In<sub>3</sub>GaN<sub>4</sub> in Cm, monoclinic | GFN1-xTB (tight binding) | volume per atom 16 Å3/atom
dolomite-type BaB<sub>2</sub>TiO<sub>6</sub> in R-3, rhombohedral | MACE-MPA-0 (machine-learned potential) | volume per atom 12 Å3/atom [experiment: volume 11.92 Å³/atom (diffraction)]
SnSi<sub>3</sub>O<sub>8</sub> in Pmmm, orthorhombic | SevenNet-l3i5 (machine-learned potential) | volume per atom 9 Å3/atom
tetradymite (Bi<sub>2</sub>Te<sub>2</sub>S) in R-3m, rhombohedral | PBE+D3(BJ) | volume per atom 30 Å3/atom [experiment: volume 32.48 Å³/atom (diffraction)]